DFT results

Within r2SCANh, Li2PtO3 (C2/m) is found to have an E_form of -1.5 eV per atom.

Bi2O3 (Pnma) was studied in r2SCAN+rVV10, where its E_form equals -1.2 eV per atom. Experiment gives Bi2O3 (P21/c) a formation enthalpy of -577 kJ/mol, or -1.196 eV/atom (298 K).

Within r2SCAN+U, MnCrGeO6 (Pna2_1) is found to have an E_form of -1.9 eV per atom.

Within DFT-PBE, Mo2FeB (Cmcm) is found to have an E_form of -0.1 eV per atom.

FeO (Ama2) was studied in r2SCAN+U, where its E_form equals -1.4 eV per atom. In experiments on FeO (wüstite, Fm-3m), the formation enthalpy is -272 kJ/mol (298.15 K, actual composition about Fe0.95O).

Within r2SCAN0, LiRaF3 (P6_3/mmc) is found to have an E_form of -3.8 eV per atom.

Within DFT (r2SCAN), LiMn2P2 (I4/mmm) is found to have an E_form of -0.6 eV per atom.

Within DFT-PBEsol, Cu(NO3)2 (C2/c) is found to have an E_form of -0.4 eV per atom. In experiments on Cu(NO3)2 (phase not stated), the formation enthalpy is -302.9 kJ/mol (298 K).

LiMnSnO4 (Imma) was studied in DFT-PBE, where its E_form equals -1.7 eV per atom.

Within DFT (r2SCAN), LiYSiO4 (P21/c) is found to have an E_form of -3.1 eV per atom.

La3Tl (Pm-3m) was studied in DFT (r2SCAN), where its E_form equals -0.3 eV per atom.

Within DFT (r2SCAN), Zr2Mn3Co3Ir2 (Imm2) is found to have an E_form of -0.4 eV per atom.

Within DFT (r2SCAN), CaIn2SnSb4 (I-4) is found to have an E_form of -0.3 eV per atom.

Within DFT (r2SCAN), RuO2F (C2/c) is found to have an E_form of -1.2 eV per atom.

Within DFT (r2SCAN), MgB2O4 (P2_1/c) is found to have an E_form of -2.7 eV per atom.

Within hybrid DFT (HSE06), RbPdF3 (R-3m) is found to have an E_form of -2.0 eV per atom.

La3BiO4Cl4 (P4mm) was studied in r2SCAN+D3, where its E_form equals -3.1 eV per atom.

BaAgTeF (P4/nmm) was studied in r2SCANh, where its E_form equals -2.2 eV per atom.

Within DFT-PBE, L12 ScRh3 is found to have an E_form of -0.6 eV per atom. Experimentally, it has a formation enthalpy of -206.8 kJ/mol (powder, direct synthesis calorimetry).

Na3Sb3O8 (P-3) was studied in DFT (r2SCAN), where its E_form equals -1.4 eV per atom.

Within DFT (r2SCAN), LuBiO3 (P3m1) is found to have an E_form of -2.4 eV per atom.

Within r2SCAN+U, Ag3Cr2F12 (P-3) is found to have an E_form of -2.1 eV per atom.

CsTiF4 (Pmma) was studied in r2SCAN+rVV10, where its E_form equals -3.6 eV per atom.

CsMnFeAs2 (Cccm) was studied in DFT (r2SCAN), where its E_form equals -0.5 eV per atom.

Ni2VS4 (C2/m) was studied in DFT (r2SCAN), where its E_form equals -0.7 eV per atom.

Within r2SCAN+rVV10, ArAs2 (P-3m1) is found to have an E_form of 0.0 eV per atom.

Within DFT (r2SCAN), MoIrSi (Pnma) (non-spin-polarized) is found to have an E_form of -0.5 eV per atom.

Within DFT-PBE, Cs2MoO4 (Fddd) is found to have an E_form of -2.1 eV per atom. Measurements on Cs2MoO4 (Pnma) find a formation enthalpy of -1514 kJ/mol (298.15 K, solution calorimetry).

TiFe6Ga6 (Immm) was studied in DFT (r2SCAN), where its E_form equals -0.2 eV per atom.

MgRu5Sn4 (R-3m) was studied in DFT (r2SCAN), where its E_form equals -0.2 eV per atom.

Within r2SCAN+U, Cu4CrTeBr6 (I-4m2) is found to have an E_form of -0.4 eV per atom.

Within hybrid DFT (HSE06), AgAuI2 (P4_2/m) is found to have an E_form of -0.3 eV per atom.